{"compound": "NiSe2 (nickel diselenide)", "space_group": "#164", "system": "2D slab, layer number N = 1", "method": "HSE06+D3(BJ)", "remark": "doubtful: this k-mesh is coarse for a metal", "ionisation energy [eV]": 5.2}
{"compound": "Ta-Mn-Fe compound Ta2MnFe", "space_group": "#123", "system": "(110) slab, 4.3 Å thick", "method": "PBEsol+DMFT", "largest paramagnetic-state d-shell local moment at long times [μ_B]": 0.815, "maximum equal-time d-shell moment [μ_B]": 2.139, "ratio of the quasiparticle effective mass to the band mass": 1.492}
{"compound": "NiSi (nickel monosilicide)", "space_group": "#59", "method": "DFT (r2SCAN)", "E_form [eV per atom]": -0.4, "observed": "NiSi (Pnma): formation enthalpy -86.3 kJ/mol"}
{"compound": "IrCu", "space_group": "Fddd", "method": "DFT (PBEsol)", "DOS near EF (about ±0.4 eV) [states/eV per atom]": 0.936, "VRH shear modulus G [GPa]": 94.53, "Young's modulus (Voigt–Reuss–Hill average) [GPa]": 254.0, "isotropic Poisson ratio (VRH)": 0.344, "polycrystalline P-wave velocity [km/s]": 4.894, "polycrystalline transverse sound velocity [km/s]": 2.389}
{"compound": "CoPTe", "space_group": "P21/c", "method": "PET-OMat-S (machine-learned potential)", "VRH shear modulus G [GPa]": 79.00, "Young's modulus (Voigt–Reuss–Hill average) [GPa]": 193.0, "isotropic Poisson ratio (VRH)": 0.221, "polycrystalline P-wave velocity [km/s]": 5.622, "polycrystalline transverse sound velocity [km/s]": 3.363, "Debye characteristic temperature from elastic data [K]": 428.9}
{"compound": "cobalt silicide Co3Si", "space_group": "#194", "system": "Mo_Si center, 1/6 substitution", "method": "r2SCAN+rVV10", "remark": "doubtful: a missing or small moment may come from starting with too little spin, or none", "DOS near EF (about ±0.4 eV) [states/eV per atom]": 1.053}
{"compound": "Hf-Pt-Ni-Al compound Hf3Pt2NiAl3", "space_group": "#189", "method": "OFR2", "computed band gap [eV]": 0.0}
{"compound": "Ru2Pd2SbAs", "space_group": "#115", "method": "optB86b-vdW", "DOS near EF (about ±0.4 eV) [states/eV per atom]": 0.584, "enthalpy of mixing ΔH_mix from the F-43m end members RuPdSb and RuPdAs [meV/atom]": 8.041}
{"compound": "Ce-Y-Ag-In compound CeYAg4In2", "space_group": "#123", "method": "PET-OMat-S (machine-learned potential)", "enthalpy of mixing ΔH_mix from the Fm-3m end members CeAg2In and YAg2In [meV/atom]": 1.943}
{"compound": "Sc6Al2CN", "space_group": "#225", "system": "neutral V_Al center, 40-atom simulation cell", "method": "DFT (PBEsol)", "DOS near EF (about ±0.4 eV) [states/eV per atom]": 0.584}
{"compound": "Cd4S3Se", "space_group": "#31", "system": "Al_Cd center (site 1 of 3), 1/16 substitution", "method": "hybrid DFT (HSE06)", "remark": "doubtful: it includes the strain energy of another functional's geometry", "ΔE_sub [eV]": 0.3}
{"compound": "rock-salt yttrium antimonide", "method": "HSE12", "computed band gap [eV]": 0.0}
{"compound": "Pt7NiSi8", "space_group": "Pm", "system": "Fe substituting for Pt (site 7 of 7), 1 in 14", "method": "DFT (r2SCAN)", "lattice parameter a [Å]": 5.482, "lattice parameter b [Å]": 3.556, "lattice constant c [Å]": 11.87, "mean dopant–neighbour distance over the 10 closest atoms [Å]": 2.567, "relative change in mean atomic volume [%]": -1.629}
{"compound": "Ca-Ga-Al compound CaGa3Al", "space_group": "#107", "system": "(100) slab, 13.0 Å thick", "method": "OFR2", "DOS near EF (about ±0.2 eV) [states/eV per atom]": 0.311}
{"compound": "Sn3GeRuP4", "space_group": "#1", "method": "hybrid DFT (HSE06)", "Sn–neighbour distance averaged over the 4 closest atoms [Å]": 2.555}
{"compound": "W2O3I4", "space_group": "#2", "system": "Te_I center (site 3 of 3), 1/16 substitution", "method": "optPBE-vdW", "remark": "doubtful: it includes the strain energy of another functional's geometry", "ΔE_sub [eV]": 1.1}